First-principles data

We ran r²SCAN on H5P2Pd12 (space group Pmm2) and found that its bulk modulus is 170 GPa.
We ran r2SCAN+rVV10 on the (111) surface of Cs2TlSb3As4 (space group P212121) and found that its specific surface energy is 0.26 J m-2.
When Cs2Cu7Nb3Te12 (space group Imm2) is calculated with r²SCAN, the rigidity modulus is 9 GPa and the elastic modulus (E) is 23 GPa.
We ran r²SCAN on GaLiO6Ti2 (space group R3) and found that its crystal density is 4.51 g/cc and its cohesive energy is 5.95 eV/atom.
We ran r2SCANh on CdGe2As2Cl2 (space group P-3m1) and found that its net magnetic moment μ is 0.00 μ_B/atom.
We ran G0W0 from r2SCAN on Ag(C3H4N2)2(BF4) (space group P-1) and found that its calculated G0W0 direct quasiparticle gap is 6.56 eV.
We ran r²SCAN on As4HgMgSi2 (space group I-4) and found that its net magnetic moment μ is 0.00 μ_B/atom.
When Cl12Cs3In5 (space group Im-3m) (start: r²SCAN) is calculated with G0W0 from r2SCAN, the G0W0 quasiparticle weight at the Fermi level (r2SCAN starting point) is 0.63, the G0W0 band narrowing at the Fermi level (r2SCAN starting point) is -6 % and the G0W0 occupied bandwidth (r2SCAN starting point) is 3.84 eV.
When Lu2MoO6 (space group P2/c) is calculated with r2SCAN, at 300 K with vibrations, the phonon-corrected volume V at 300 K from the r2SCAN meta-GGA is 11.99 A^3/atom.
When Lu3GaSe2 (space group Immm) is calculated with r²SCAN, the resistivity ρ at 300 K is 24.0 μΩ-cm.
We ran r2SCAN, Reuss's bound at 300 K on B2 CoSc and found that its r2SCAN Reuss-averaged bulk modulus at 300 K is 95.6 GPa.
We ran AMSET without the carriers' screening of phonons (r2SCAN's bands fitted to HSE06's, with spin-orbit coupling) on Ag2AlGaTe4 (space group I-42m) (temperature: 600, bands: hse06, carriers: electrons, doping: 19) and found that its POP share of the total electron scattering rate at 600 K (pure crystal) is 88 %, its 1/τ_POP (electrons, pure crystal, 600 K) is 34.8 per ps, its σ (AMSET, n_e = 10¹⁹ cm⁻³, T = 600 K) is 230 S/cm and its Seebeck coefficient calculated with AMSET at 600 K and an electron concentration of 10¹⁹ cm⁻³ is -221 uV/K.
We ran r²SCAN on the BeScZn (11-22) surface (space group P-6m2) and found that its specific surface energy is 1.50 J m-2.
We ran r²SCAN on the BaBr4Zn (110) surface (space group Pnna) and found that its specific surface energy is 0.22 J m-2.
We ran r²SCAN on Cu2GeMg (space group Cmcm) and found that its decomposition energy ΔE_d (compound minus competing phases) is 29 meV per atom and its density of states at the Fermi level is 0.28 per eV per atom.
When BMgP3Si (space group Cc) is calculated with r²SCAN, the formation energy from the elements is -0.37 eV/atom.
We ran r2SCAN+rVV10 on AgNb3 (space group P4/mmm) and found that its V/N is 17.7 A^3/atom.
We ran r2SCAN+rVV10 on BBe2Sr (space group Cmmm) and found that its bulk modulus is 62 GPa.
Experiment gives Mg3Sb2 (P-3m1) a volume of 26.18 Å³/atom (diffraction). When magnesium antimonide (space group P-3m1) is calculated with r²SCAN, the V/N is 26.2 A^3/atom.
When AlAs2AuLi2 (space group Pna21) is calculated with HSE06, the formation energy from the elements is -0.57 eV/atom.
When CdK2Sn (space group Cmcm) is calculated with r²SCAN, the crystal density is 3.39 g/cc, the decomposition energy ΔE_d (compound minus competing phases) is -51 meV per atom and the cohesive energy is 1.80 eV/atom.
We ran phonons at Γ and the response to a field (r2SCAN) on CuAu-ordered GaAs0.5P0.5 and found that its low-frequency dielectric constant used as input to AMSET is 12.3 and its effective polar optical phonon energy is 42 meV.
When As4Cd2SiSn (space group I-4) (wavelength: 850, thickness: 800, diameter: 10, bias: 2.8, gap: HSE06, bands: hse06) is calculated with HSE06, with r2SCAN's spin-orbit correction, the calculated photodiode E_g is 0.85 eV.
When OsBeSi (space group Fdd2) is calculated with r²SCAN, the crystal density is 11.10 g/cc and the cohesive energy is 6.04 eV/atom.